Crystal & Space group & Case & experiment & Theory & Remark & Result \\
\hline
Ni2CuAl4 & R-3m & - & - & r²SCAN & - & bulk modulus B_0 108 GPa \\
BaHfSe3 & Amm2 & - & - & GGA-PBEsol & without LO-TO splitting & highest Γ-point phonon frequency 230 1/cm \\
ZnTe & P6_3mc & -1% (0001) biaxial strain & unstrained ZnTe (F-43m): volume 28.22 Å³/atom (diffraction) & AM05 & - & volume 27.8 A^3/atom \\
C16H6F4N2O2 & P2_1/c & at 6 gigapascals & - & HSE06+D3(BJ) & doubtful: the cell isn't fully relaxed & computed electronic band gap 1.60 eV \\
FeCo2PdNi4 & P-4m2 & - & - & GGA-PBEsol & - & volume 11.1 A^3/atom \\
Mg2NaAlTe4 & I-42m & - & - & r²SCAN & - & volume 33.9 A^3/atom \\
TiNb2WCo2 & I4mm & - & - & WC & - & density of states within about 0.4 eV of the Fermi energy 1.113 states/eV per atom \\
C4H12Br4FeAs & F-43m & at 3 GPa & - & HSEsol & - & computed electronic band gap 2.85 eV \\
Au7Cu & Cmmm & - & - & GGA-PBEsol & - & volume 16.4 A^3/atom \\
Lu6TaO12 & R-3 & - & - & MACE-MPA-0 (machine-learned potential) & - & second-order elastic constant C44 68.62 GPa; VRH Poisson's ratio 0.306; isotropic aggregate V_P 5.069 km s⁻¹; transverse elastic wave velocity in the polycrystal 2.680 km s⁻¹; Debye temperature derived from elastic moduli 380.7 K \\
SrZn6 & P4/mmm & - & - & r²SCAN & - & density of states within about 0.2 eV of the Fermi energy 0.479 states/eV per atom \\
CdGd3O & R-3m & -3% uniaxial strain along [0001] & - & CHGNet 0.3.0 (machine-learned potential) & - & strain energy per atom 3.696 meV per atom; uniaxial stress (tension positive) -1.649 GPa \\
Ru2Co2Cu & I4mm & - & - & GGA-PBEsol & - & a-axis lattice constant 2.563 Å; c 17.84 Å; density 10.87 g/cm^3; average nearest-neighbor distance 2.489 Å \\
C3H6N8O & P21/c & - & a = 8.538 Å (single crystal, 115.75 K, single-crystal X-ray diffraction, on the paper's own axes) & r2SCAN+D3(BJ) & - & a-axis lattice constant 8.402 Å; b-axis length 7.133 Å; c 12.33 Å; density 1.681 g/cm^3; average nearest-neighbor distance 1.192 Å; angle β between the conventional lattice vectors a and c 114.5 ° \\
Pb2CdSnTe4 & R3m & -0.5% axial strain in the [0001] direction & - & r²SCAN & - & strain energy per atom 0.118 meV per atom; uniaxial stress (tension positive) -0.207 GPa \\
InSb & P6_3/mmc & - & InSb (F-43m): volume 33.98 Å³/atom (diffraction) & SCAN+rVV10 & - & volume 27.8 A^3/atom \\
AsFCl2 & Cm & at 4 gigapascals & - & rev-vdW-DF2 & - & a-axis lattice constant 5.633 Å; b-axis length 9.998 Å; c 3.819 Å; density 3.362 g/cm^3; average nearest-neighbor distance 2.055 Å; distance from chlorine to the closest atom in its first coordination shell 2.271 Å \\
NbW8 & I4/mmm & -1.5% (001) biaxial strain & - & r²SCAN & - & a-axis lattice constant 9.414 Å; c 3.221 Å; density 18.19 g/cm^3; average nearest-neighbor distance 2.724 Å; distance from tungsten to the closest atom in its first coordination shell 2.706 Å; first-shell W bond distance (max.) 2.759 Å \\
C6H6S6 & P2_1/c & +1.6% axial strain in the [010] direction & - & r2SCANh & - & computed minimum direct band gap 3.390 eV \\
CrO2Cl2 & P21 & at 0.5 GPa & - & MS1 & - & computed electronic band gap 2.59 eV \\
C6H3Cl2NO2 & P21/m & at 2 GPa & - & r2SCAN+D3(BJ) & - & computed minimum direct band gap 2.371 eV \\
TaRh & P2_1/m & - & - & DFT-LDA & doubtful: it includes the strain energy of another functional's geometry & ΔE relative to Pmma 12.63 meV per atom \\
C6H6IP & P2_1/m & -1.6% axial strain in the [010] direction & - & HSE06+D3 & - & computed electronic band gap 3.58 eV \\
C6H8As2O4S & P21/m & - & - & DFT-LDA & - & hole effective mass m_h* harmonically averaged over directions 0.704 m₀ \\
Cr3NbZr2N6 & P3m1 & - & - & PET-OMat-S (machine-learned potential) & - & polycrystalline shear modulus in the Voigt-Reuss-Hill approximation 116.4 GPa; Young's modulus E in the Hill approximation 294.4 GPa; second-order elastic constant C11 383.2 GPa; second-order elastic constant C12 117.2 GPa; second-order elastic constant C13 150.7 GPa; second-order elastic constant C33 286.6 GPa \\
MoAg2 & Immm & - & - & GGA-PBEsol & doubtful & magnetic moment 0.29 μB per atom \\
ScInSeTe2 & R-3m & R-3m atomic arrangement with 33% mixed pairs & - & HSE06+D3(BJ) & - & computed electronic band gap 0.69 eV \\
Sr3V2O8 & C2 & - & - & GGA-PBEsol & - & a-axis lattice constant 9.672 Å; b-axis length 5.574 Å; c 7.412 Å; density 4.546 g/cm^3; average nearest-neighbor distance 1.880 Å; angle β between the conventional lattice vectors a and c 115.7 ° \\
NbCoNiAl & P-43m & - & - & r²SCAN & doubtful & magnetic moment 0.38 μB per atom \\
half-Heusler TiNiPb & - & - & - & PET-OMat-S+D3(BJ) (machine-learned potential) & - & volume 17.7 A^3/atom \\
YCuPbS3 & P2_1/m & - & - & HSE & - & computed minimum direct band gap 2.620 eV \\
Cr2Al & P-3m1 & 120° spiral spin structure & Cr2Al (I4/mmm): ordered moment 0.9 μB (for Cr, neutron diffraction) & WC & - & largest local spin magnetic moment μ_spin 0.000 Bohr magnetons \\